With GFN1-xTB (tight binding), we obtain for NbSSe [P-3m1] (P-3m1 ordering, 10% unlike pairs) a mean atomic volume of 17.0 A^3/atom. With DFT (PBE), we obtain for InAlO3 [R32] a ΔHf of -2.15 eV/atom. Calculations on CsPbCl3 (cesium lead chloride) [R3m] (+0.5% biaxial strain parallel to (0001)) with SevenNet-l3i5 (machine-learned potential) yield a mean atomic volume of 37.9 A^3/atom. When unstrained CsPbCl3 (Pm-3m) is measured, the volume is 35.22 Å³/atom (diffraction). With HSE06+D3(BJ)-ATM, we obtain for HgZn3S3Te [Cm] a calculated band-gap energy of 0.92 eV.